Computed values

compound & space group & system & theory & result & observed \\
\hline
chalcopyrite CuGaSe2 & - & point defect Ni_Cu, 1 of 8 replaced & DFT (PBE) & unit-cell edge length a 5.680 angstrom; unit cell dimension c 11.29 angstrom; avg. dopant–NN distance (4 neighbors) 2.370 angstrom; relative variation of the volume per atom -0.342 % & - \\
Ni2B & I4/mcm & Zn substituting for Ni, 1 in 16 & r2SCAN meta-GGA & unit-cell edge length a 4.959 angstrom; unit cell dimension c 4.223 angstrom; avg. dopant–NN distance (15 neighbors) 2.483 angstrom; relative variation of the volume per atom 1.438 % & - \\
Ga3AlN4 & No. 8 & - & DFT (PBEsol) & unit-cell edge length a 11.65 angstrom; b lattice parameter 3.165 angstrom; unit cell dimension c 5.478 angstrom; ρ_calc 5.441 g/cm3; mean nearest-neighbour distance 1.920 angstrom; lattice parameter β (conventional cell) 118.0 deg & - \\
K4ZnP2 & R-3m & - & r2SCAN meta-GGA & unit-cell edge length a 5.631 angstrom; unit cell dimension c 26.10 angstrom & a = 5.664 Å (single crystal, single-crystal X-ray diffraction) \\
Ti3Rh5 & No. 55 & - & DFT (PBE) & unit-cell edge length a 5.407 angstrom; b lattice parameter 10.50 angstrom; unit cell dimension c 4.121 angstrom & a = 5.36, b = 10.42, c = 4.08 Å (diffraction, on the paper's own axes) \\
HfZrVN3 & No. 156 & point defect Ti_Zr, 1 of 4 replaced & DFT (PBEsol) & unit-cell edge length a 3.108 angstrom; unit cell dimension c 7.455 angstrom; avg. dopant–NN distance (6 neighbors) 2.192 angstrom & - \\
PbSnSSe & R3m & - & DFT (PBE) & unit-cell edge length a 4.258 angstrom; unit cell dimension c 20.98 angstrom & - \\
RuIr2NiSi8 & No. 65 & - & r2SCAN meta-GGA & unit-cell edge length a 7.943 angstrom; b lattice parameter 11.17 angstrom; unit cell dimension c 3.946 angstrom & - \\
Sn3S2Se4 & - & two-dimensional crystal & r2SCAN meta-GGA & unit-cell edge length a 3.785 angstrom; b lattice parameter 19.62 angstrom; mean nearest-neighbour distance 2.646 angstrom; thickness between the outermost atoms 3.203 angstrom; mean S–neighbor distance (3 nearest neighbors) 2.591 angstrom & - \\
Y2ScInN4 & No. 8 & - & DFT (PBE) & unit-cell edge length a 11.15 angstrom; b lattice parameter 3.379 angstrom; unit cell dimension c 5.839 angstrom; ρ_calc 6.021 g/cm3; mean nearest-neighbour distance 2.320 angstrom; mean In–neighbor distance (6 nearest neighbors) 2.426 angstrom & - \\
C40 NbSi2 & No. 181 & - & r2SCAN meta-GGA & unit-cell edge length a 4.793 angstrom; unit cell dimension c 6.576 angstrom & a = 4.79, c = 6.59 Å \\
Ga2AlAs3 & I-4m2 & Ge substituting for Al, 1 in 5 & DFT (PBE) & unit-cell edge length a 4.087 angstrom; unit cell dimension c 17.36 angstrom; avg. dopant–NN distance (4 neighbors) 2.531 angstrom; relative variation of the volume per atom 1.313 % & - \\
Ta2WMo2C5 & No. 156 & - & DFT (PBEsol) & unit-cell edge length a 2.944 angstrom; unit cell dimension c 14.19 angstrom & - \\
body-centered tetragonal ZnO & - & - & DFT (PBEsol) & unit-cell edge length a 5.528 angstrom; unit cell dimension c 3.249 angstrom; ρ_calc 5.445 g/cm3; mean nearest-neighbour distance 1.942 angstrom; minimum interatomic distance 1.942 angstrom & ZnO (zincite, P63mc): density 5.675 g/cm³ (298 K, theoretical, from X-ray diffraction) \\
InGa2AlSb4 & No. 6 & point defect Pb_In, 1 of 4 replaced & DFT (PBE) & unit-cell edge length a 7.352 angstrom; b lattice parameter 4.477 angstrom; unit cell dimension c 7.781 angstrom; avg. dopant–NN distance (4 neighbors) 2.960 angstrom; relative variation of the volume per atom 1.088 % & - \\
Ni3Cu2 & I4/mmm & - & DFT (PBEsol) & unit-cell edge length a 2.468 angstrom; unit cell dimension c 17.57 angstrom; ρ_calc 9.409 g/cm3; mean nearest-neighbour distance 2.447 angstrom; minimum interatomic distance 2.417 angstrom & - \\